Simulation summary

Compound  Symmetry  Theory  Mean atomic volume [A^3/atom]  experiment
Cl8 In2 Mg3  P6₃mc, hexagonal  HSE06  29.7  -
Cu3 Pd12 Sb4  I4̄3d, cubic  r2SCAN  15.8  -
Cs1 Rh2 Sc3 Sn1  I4/mmm, tetragonal  r2SCAN  25.2  -
Mo5 P6  P6̄m2, hexagonal  r2SCAN  14.9  -
Cs2 Cu1 Sc3 Se6  P321, trigonal  r²SCAN+rVV10  28.7  -
Cu2ThTi2O7  Pnnm  HSE06  12.5  -
HfZr2O6  P42/nmc  r2SCAN  11.2  -
TiPt2Cd  Pmmn  r2SCAN  16.1  -
Ni4B3  Pnma  r2SCAN  8.2  volume 8.36 Å³/atom (diffraction)
Ag1 Sc1 Te6 Ti1 Zr1  P1, triclinic  r2SCAN  31.9  -
Cd2 I63 K47 Mg8  Pmm2, orthorhombic  r²SCAN+rVV10  44.6  -
N8 Sc4 Si1 Zr2  C2/m, monoclinic  r2SCAN  11.8  -
Ge1 S3 Sb1  R3̄, rhombohedral  r²SCAN+rVV10  25.6  -
Mo2 O8 Si1  C222₁, orthorhombic  r²SCAN+rVV10  16.0  -
Zr5CTe3  Pnma  r2SCAN  27.1  -
Ca1 Pt17 S36  P2/m, monoclinic  HSE06+D3  18.4  -
calcium difluoride  P6̄2m, hexagonal  r²SCAN+rVV10  12.0  CaF2 (Fm-3m): volume 13.59 Å³/atom (298 K, diffraction)
barium metaborate  P2₁/c, monoclinic  r²SCAN+rVV10  11.7  BaB2O4 (R3c): volume 13.88 Å³/atom (223 K, diffraction)
potassium sulfhydrate  P2₁/m, monoclinic  HSEsol  22.5  -
C1 Fe3 Pt1  Pm3̄m, cubic  r2SCAN  11.5  -
zirconium disulphide  Pnma, orthorhombic  r²SCAN+rVV10  22.9  -
BaCa7Mn15BeP16  P3m1  r2SCAN  19.7  -
LiZr2TaC2S2  P63mc  r2SCAN  14.4  -
Cu1 Fe3 O11 Sr4 Y1  I4mm, tetragonal  r2SCAN  13.0  -